brookite TiO2 [Pbca]
functional: CHGNet 0.3.0 (machine-learned potential)
mean atomic volume: 11.0 Å^3/atom
measured: volume 10.72 Å³/atom (diffraction)

TiVO4 [I-4m2, No. 119]
functional: PBE
mean atomic volume: 11.3 Å^3/atom

zincblende BP [F-43m, No. 216]
functional: PBEsol
mean atomic volume: 11.5 Å^3/atom
measured: volume 11.77 Å³/atom (diffraction)

Mg2Zn4S3Te3 [Cm]
functional: PBEsol
mean atomic volume: 24.7 Å^3/atom

SnSi2 [I4/mmm]
functional: PBEsol
mean atomic volume: 18.7 Å^3/atom

CdNi2Br6 [C2/m, No. 12]
functional: rev-vdW-DF2
mean atomic volume: 25.3 Å^3/atom

ordered LiBr0.25Cl0.75 [Pm-3m, No. 221]
functional: PBE
mean atomic volume: 18.0 Å^3/atom

AuCu2Sn [Cmcm, No. 63]
functional: PBEsol
mean atomic volume: 15.5 Å^3/atom

Ta2O5 [Pmmn]
functional: PET-OMAD-S (machine-learned potential)
remark: doubtful
mean atomic volume: 13.8 Å^3/atom
measured: Ta2O5 (Pmmm): volume 12.73 Å³/atom (diffraction)

Zr4AlPb [P-6m2, No. 187]
functional: EAM (force field)
mean atomic volume: 25.0 Å^3/atom

LaFe2Ge2 [I4/mmm]
functional: MACE-MPA-0 (machine-learned potential)
mean atomic volume: 17.7 Å^3/atom

NiIn2 [I4/mcm, No. 140]
functional: PBE
mean atomic volume: 19.2 Å^3/atom

CdZn5S3O3 [P3m1]
functional: r²SCAN
mean atomic volume: 16.3 Å^3/atom

InAlGaN3 [Cm, No. 8]
functional: SCAN
mean atomic volume: 12.3 Å^3/atom

VSnH [P-6m2]
functional: PBEsol
mean atomic volume: 12.3 Å^3/atom

Tl3GeF7 [P4/mbm]
functional: PET-MAD-S 1.6 (machine-learned potential)
mean atomic volume: 17.1 Å^3/atom

RuCuAl4 [I422, No. 97]
functional: PBE
mean atomic volume: 15.5 Å^3/atom

MgZn3Ge4O12 [C2, No. 5]
functional: SevenNet-l3i5 (machine-learned potential)
mean atomic volume: 12.3 Å^3/atom

SnSi2HfO8 [Pmmm, No. 47]
functional: MACE-MPA-0 (machine-learned potential)
mean atomic volume: 10.2 Å^3/atom

Ga4N3As [Pmm2, No. 25]
functional: MACE-MPA-0 (machine-learned potential)
mean atomic volume: 14.0 Å^3/atom

Ti2N2S [Cmc21, No. 36]
functional: PBE
mean atomic volume: 18.5 Å^3/atom

GaInO3 [R32, No. 155]
functional: PBEsol
mean atomic volume: 11.2 Å^3/atom
measured: GaInO3 (P63/mmc): volume 11.42 Å³/atom (diffraction)

Ag2CuIn [I-4m2]
functional: PET-OMAD-S (machine-learned potential)
mean atomic volume: 16.4 Å^3/atom

ordered MgAl0.25In0.75 [R-3m, No. 166]
functional: LDA
mean atomic volume: 21.3 Å^3/atom

Ta5NbC3 [Cm, No. 8]
functional: r²SCAN
mean atomic volume: 13.8 Å^3/atom

Ti2ZrNbO8 [C222, No. 21]
functional: SevenNet-l3i5 (machine-learned potential)
mean atomic volume: 13.1 Å^3/atom

Al2Cu [Cmcm, No. 63]
functional: PBEsol
mean atomic volume: 14.2 Å^3/atom
measured: Al2Cu (I4/mcm): volume 14.96 Å³/atom (diffraction)

ordered Si0.25Ge0.75 [Imm2, No. 44]
functional: PBE
mean atomic volume: 23.0 Å^3/atom

KI [Fm-3m, No. 225]
functional: PBE
mean atomic volume: 46.4 Å^3/atom
measured: volume 43.78 Å³/atom (diffraction)

Hf4AgZnAl2Ga4 [P-1]
functional: PBE
mean atomic volume: 17.3 Å^3/atom

BNbS4 [I41/amd, No. 141]
functional: MACE-MPA-0 (machine-learned potential)
mean atomic volume: 17.8 Å^3/atom

Pb2LaNbS5O [Pmm2]
functional: PBEsol
mean atomic volume: 25.2 Å^3/atom